Computed values

compound & symmetry & experiment & functional & volume [Å³/atom] \\
\hline
hexagonal Mn$_{3}$Sn intermetallic & P6$_{3}$/mmc & volume 15.77 Å³/atom (diffraction) & DFT (PBE) & 14 \\
orthorhombic ordered SrHf$_{0.25}$Zr$_{0.25}$Ti$_{0.5}$O$_{3}$ & Pmm2 & - & r2SCAN meta-GGA & 13 \\
r-BN & R3m & BN (F-43m): volume 5.91 Å³/atom (diffraction) & rev-vdW-DF2 & 9 \\
tetragonal ordered InSb$_{0.5}$As$_{0.5}$ & P-4m2 & - & CHGNet 0.3.0 (machine-learned potential) & 33 \\
Ge3Si3N8 & Imm2 & - & PET-OMat-S (machine-learned potential) & 9 \\
monoclinic Ge$_{2}$Sb$_{2}$Te$_{5}$ & Cm & - & DFT (PBEsol) & 30 \\
orthorhombic calcium zinc oxide CaZn$_{3}$O$_{4}$ & Amm2 & - & PET-OMAD-S (machine-learned potential) & 14 \\
2H-SnS2 & P-3m1 & - & PET-MAD-S 1.6+D3(BJ) (machine-learned potential) & 23 \\
rutile MoO$_{2}$ & - & volume 11.02 Å³/atom (diffraction) & DFT (PBE) & 12 \\
orthorhombic HfNbTiGeO$_{8}$ & P222 & - & MACE-MPA-0 (machine-learned potential) & 10 \\
orthorhombic Pt$_{10}$TlInAsP & Pmm2 & - & DFT (PBEsol) & 16 \\
orthorhombic ordered Rb$_{0.5}$Na$_{0.5}$LiO & Pmn2$_{1}$ & - & PET-MAD-S 1.6 (machine-learned potential) & 16 \\